First-principles data

According to the RPA on formation and cohesion (on PBEsol's orbitals), MoZrSi (Pnma) has a RPA atomization energy per atom of 6.32 eV atom⁻¹.
At the hybrid DFT (HSE06) level, HgZn2WN4 (Pmn21) shows a calculated E_gap of 2.26 eV.
At the r2SCAN+U level, Co₂Na₂K₃F₁₂ (Cm) (remark: the magnetic order is undecided) shows a net magnetization of 0.26 μB per atom.
At the DFT (r2SCAN) level, Bi₃Ca (I4/mmm) shows a volume per atom of 30.9 Å³ per atom.
At the DFT-PBE level, MgBeSi3C4 (P3m1) shows a net magnetization of 0.00 μB per atom.
According to r2SCAN+rVV10, orthorhombic NiMnSi has a calculated E_gap of 0.00 eV.
According to DFT (r2SCAN), TiGeO₄ (I4₁md) has a density of 5.17 g/cm^3, an energy relative to competing phases of 50 meV/atom and a cohesive energy per atom of 5.84 eV atom⁻¹.
At the a learned potential, on a structure that the potential relaxed and DFT didn't level, Ni₂Mg₄Bi₂O₁₁ (P1̄) shows a MLIP-relaxed volume (no DFT relaxation) of 11.46 Å³ per atom, a MLFF formation energy E_form of the MLFF-optimised structure without DFT re-optimisation of -1.814 eV atom⁻¹ and a MLIP energy above competing phases (MLIP-relaxed structure, no DFT relaxation) of 107 meV/atom.
At the DFT-PBE level, RuCrSr₂O₆ (R3̄) shows a density of 5.93 g/cm^3, an energy relative to competing phases of 73 meV/atom and a cohesive energy per atom of 5.40 eV atom⁻¹.
At the DFT (r2SCAN) level, PtBa₂N₂ (I4/mmm) shows a volume per atom of 22.5 Å³ per atom.
At the DFT (r2SCAN) level, Mo₂VSc₂C₅ (P6₃/mmc) shows a calculated E_gap of 0.00 eV.
At the r2SCAN+rVV10 level, RbAuSe2 (Immm) shows a net magnetization of 0.00 μB per atom.
According to DFT (r2SCAN), Ag2BCl5 (P-1) has a density of 3.30 g/cm^3, an energy relative to competing phases of 42 meV/atom and a cohesive energy per atom of 3.12 eV atom⁻¹.
According to DFT (r2SCAN), Bi₂TlRbO₄ (P1) has a density of 7.56 g/cm^3 and a cohesive energy per atom of 3.59 eV atom⁻¹.
According to DFT (r2SCAN), EuPSO₇ (P1) has a volume per atom of 14.9 Å³ per atom.
At the DFT (r2SCAN) level, RuUB₄ (Pbam) (remark: the magnetic order is undecided) shows a net magnetization of 0.00 μB per atom.
At the r2SCAN+U level, NiTlCsF₆ (F4̄3m) shows a density of 5.61 g/cm^3 and an energy relative to competing phases of 80 meV/atom.
According to hybrid DFT (HSE06), WBa₃O₆ (Fm3̄m) has a calculated Eg^dir of 4.15 eV, a calculated band gap including spin-orbit coupling of 4.11 eV, a density of 6.66 g/cm^3 and an energy relative to competing phases of 102 meV/atom.
According to DFT (r2SCAN), Ti2Co (Fd-3m) has a volume per atom of 14.6 Å³ per atom.
According to an optimally tuned hybrid with spin-orbit coupling, Li4PbO4 (Cmcm) has a calculated E_gap of 3.83 eV.
Measurements on FeBaF4 (Cmc21) find a volume of 15.33 Å³/atom (diffraction). At the DFT-PBE level, FeBaF₄ (Cmc2₁) shows a volume per atom of 15.8 Å³ per atom.
At the r2SCAN+U level, Mn₂MgNaO₄ (P1̄) shows a largest atomic magnetic moment of 4.23 Bohr magnetons, a Js of 0.00 T and an energy gain of the FM state over the most stable alternative spin configuration of -27 meV per magnetic atom.
According to DFT (r2SCAN), Cr₂Gd₂C₃ (C2/m) (remark: the magnetic order is undecided) has a net magnetization of 0.06 μB per atom.
At the r2SCAN+U level, Cs2BiCrF6 (I4/mmm) shows a volume per atom of 20.7 Å³ per atom.
According to r2SCAN+rVV10, SrNi4Sn2 (I4/mcm) has a net magnetization of 0.00 μB per atom.
At the hybrid DFT (HSE06) level, PbSr₃Te₄ (P4/mmm) shows a calculated E_gap of 1.83 eV.
According to DFT (r2SCAN), Ta₃ScC₄ (Pm3̄m) has a bulk modulus K of 302 GPa.
At the DFT (r2SCAN) level, Ta₂SrBaO₇ (Immm) shows a net magnetization of 0.00 μB per atom.
At the DFT-PBE level, β-PrZnPO (R-3m) (remark: 4f moments left out) shows a net magnetization of 0.00 μB per atom.
According to DFT-PBE, Sc₃LaBa₂O₈ (P4mm) has a volume per atom of 15.3 Å³ per atom.
Measurements on Cu3O2H2F4 (P21/c) find a volume of 10.08 Å³/atom (diffraction). At the DFT (r2SCAN) level, Cu₃O₂H₂F₄ (P2₁/c) shows a volume per atom of 9.6 Å³ per atom.
According to DFT (r2SCAN), ilmenite-type VCuO₃ (R3̄) has an enthalpy of formation of -1.92 eV atom⁻¹.